Simulation summary

VKHFBr2 (space group Pmmm, No. 47)
functional: optB88-vdW
density of electronic states g(E) within roughly 0.2 eV on either side of the Fermi level: 0.500 states/eV per atom
electron spin polarization in an energy window around EF: 100 %
largest single-site spin moment (m_max): 1.890 Bohr magnetons

PtCo (space group R-3m, No. 166), at 9 GPa
functional: vdW-DF2
density of electronic states g(E) within roughly 0.2 eV on either side of the Fermi level: 1.009 states/eV per atom
mean Fermi velocity ⟨vF⟩: 4.066 10⁵ m/s
electron spin polarization in an energy window around EF: -64.83 %
largest single-site spin moment (m_max): 1.794 Bohr magnetons
lab value: PtCo (P4/mmm): ordered moment 1.7 μB (for Co, on a powder)

VPd7 (space group I4/mmm)
functional: PBEsol
density of electronic states g(E) within roughly 0.2 eV on either side of the Fermi level: 1.034 states/eV per atom

Pd4Ru3La2 (space group Fmmm, No. 69)
functional: PBEsol
density of electronic states g(E) within roughly 0.2 eV on either side of the Fermi level: 0.793 states/eV per atom

Ga5SeS4 (space group Immm, No. 71)
functional: r2SCAN+SOC
density of electronic states g(E) within roughly 0.2 eV on either side of the Fermi level: 0.393 states/eV per atom

Zr2IrNi3Si4 (space group P-4m2)
functional: TPSS
density of electronic states g(E) within roughly 0.2 eV on either side of the Fermi level: 0.407 states/eV per atom

TaU2 (space group P6/mmm, No. 191)
functional: PBEsol+SOC
density of electronic states g(E) within roughly 0.2 eV on either side of the Fermi level: 1.509 states/eV per atom

Co3Ga (space group Pm-3m), +2% biaxial strain in the (001) plane
functional: WC
density of electronic states g(E) within roughly 0.2 eV on either side of the Fermi level: 1.577 states/eV per atom
mean Fermi velocity ⟨vF⟩: 1.523 10⁵ m/s
electron spin polarization in an energy window around EF: -82.11 %
largest single-site spin moment (m_max): 1.465 Bohr magnetons
MCA energy (positive for easy-axis anisotropy): -0.002 meV/atom
E_MCA/V (easy axis positive): -0.024 MJ/m³

FeZr5 (space group C2/m, No. 12)
functional: SG4
density of electronic states g(E) within roughly 0.2 eV on either side of the Fermi level: 1.165 states/eV per atom

Ir4Nb3HfCa2 (space group C222, No. 21)
functional: PBEsol
density of electronic states g(E) within roughly 0.2 eV on either side of the Fermi level: 0.389 states/eV per atom

SrEu3Mg4 (space group P4/mmm)
functional: HSE06
density of electronic states g(E) within roughly 0.2 eV on either side of the Fermi level: 0.747 states/eV per atom
electron spin polarization in an energy window around EF: 2.60 %
Hill shear modulus: 13.71 GPa
isotropic Young's modulus in the Voigt–Reuss–Hill (VRH) scheme: 33.51 GPa
elastic modulus C11: 44.20 GPa
elastic modulus C12: 0.97 GPa

Zr2HfS2Te4 (space group Cm, No. 8)
functional: SG4
density of electronic states g(E) within roughly 0.2 eV on either side of the Fermi level: 0.234 states/eV per atom